WTi2 (space group I4/mmm) (-1.5% biaxial strain in the (001) plane) was studied in r²SCAN, where its lowest zone-centre optic mode frequency (negative when imaginary) equals 176.1 cm^-1. Within PBEsol, PdLiNaF6 (space group P312) is found to have a lowest zone-centre optic mode frequency (negative when imaginary) of 108.6 cm^-1, an average ε_∞ of 2.465, a static refractive index n(0) averaged over directions of 1.570 and an extraordinary minus ordinary refractive index of -0.097. Measurements on BN (hexagonal layered (hBN), P63/mmc) find a size of the birefringence of 0.9 (single crystal, at 250 nm, optically negative, imaging spectroscopic ellipsometry). Measurements on BN (zincblende, F-43m) find an electronic permittivity of 4.46 (300 K) and a refractive index of 2.1 (300 K). wurtzite BN was studied in LDA, where its lowest zone-centre optic mode frequency (negative when imaginary) equals 475.4 cm^-1, its average ε_∞ equals 4.576, its static refractive index n(0) averaged over directions equals 2.139 and its extraordinary minus ordinary refractive index equals 0.036. TiLa2MgO6 (space group R-3) was studied in r²SCAN, where its lowest zone-centre optic mode frequency (negative when imaginary) equals -28.31 cm^-1, its average ε_∞ equals 4.851, its static refractive index n(0) averaged over directions equals 2.202 and its extraordinary minus ordinary refractive index equals -0.064. Within HSE06, Al2CO (space group R-3m) (+3% biaxial strain in the (11-20) plane, other dimensions held) is found to have a lowest zone-centre optic mode frequency (negative when imaginary) of 135.1 cm^-1. YCuOTe (space group P4/nmm) was studied in r²SCAN, where its lowest zone-centre optic mode frequency (negative when imaginary) equals 65.93 cm^-1. Co2RuNb (space group P4/mmm) (+3% shear strain between [001] and [110]) was studied in PBEsol, where its lowest zone-centre optic mode frequency (negative when imaginary) equals 160.2 cm^-1. MgGeN2 (space group P63/mmc) (on the lattice of FeGeN2) was studied in PBEsol, where its lowest zone-centre optic mode frequency (negative when imaginary) equals -67.75 cm^-1. Within optPBE-vdW, AlZn2AuTe4 (space group I-42m) is found to have a lowest zone-centre optic mode frequency (negative when imaginary) of 27.13 cm^-1. CuRhCa2N (space group P4/mmm) was studied in HSE06, where its lowest zone-centre optic mode frequency (negative when imaginary) equals 46.50 cm^-1. ordered InP0.2Sb0.8 (space group I-4) was studied in PBEsol, where its lowest zone-centre optic mode frequency (negative when imaginary) equals 47.43 cm^-1. Within PET-MAD-S 1.6 (machine-learned potential), AlCu2 (space group C2/m) is found to have a lowest zone-centre optic mode frequency (negative when imaginary) of 111.1 cm^-1. Ta2YSi2C (space group P4/mmm) was studied in PBEsol, where its lowest zone-centre optic mode frequency (negative when imaginary) equals 106.1 cm^-1. ReB2-type RuB2 (space group P63/mmc) (+2% uniaxial strain along [0001]) was studied in r²SCAN, where its lowest zone-centre optic mode frequency (negative when imaginary) equals 173.9 cm^-1. MoSi2C3 (space group I-4m2) was studied in r²SCAN, where its lowest zone-centre optic mode frequency (negative when imaginary) equals 177.9 cm^-1. Within PBEsol, Sr3OS2 (space group P-3m1) is found to have a lowest zone-centre optic mode frequency (negative when imaginary) of 81.79 cm^-1, an average ε_∞ of 4.753, a static refractive index n(0) averaged over directions of 2.180 and an extraordinary minus ordinary refractive index of -0.001. Cu4W (space group R-3m) was studied in PET-OMat-S (machine-learned potential), where its lowest zone-centre optic mode frequency (negative when imaginary) equals 60.88 cm^-1. Within r²SCAN, Ag2O (space group Fm-3m) is found to have a lowest zone-centre optic mode frequency (negative when imaginary) of -125.6 cm^-1. CuFeN (space group P4/nmm) (at 12 GPa) was studied in HISS (remark: doubtful), where its lowest zone-centre optic mode frequency (negative when imaginary) equals 93.45 cm^-1. Within PBEsol, Au2NiSn (space group P4/mmm) is found to have a lowest zone-centre optic mode frequency (negative when imaginary) of 30.69 cm^-1. D022 Al3Ta (space group I4/mmm) (-1.5% biaxial strain in the (100) plane, other dimensions held) was studied in PBEsol, where its lowest zone-centre optic mode frequency (negative when imaginary) equals 171.3 cm^-1. PdRbKO2 (space group C2/m) was studied in MACE-MPA-0 (machine-learned potential), where its lowest zone-centre optic mode frequency (negative when imaginary) equals 48.20 cm^-1. Within HSEsol, RaLi4Sb2 (space group R-3m) (+0.5% biaxial strain in the (0001) plane) is found to have a lowest zone-centre optic mode frequency (negative when imaginary) of 60.99 cm^-1. Within HSE06, Zr2HfC3 (space group P3m1) is found to have a lowest zone-centre optic mode frequency (negative when imaginary) of 77.04 cm^-1.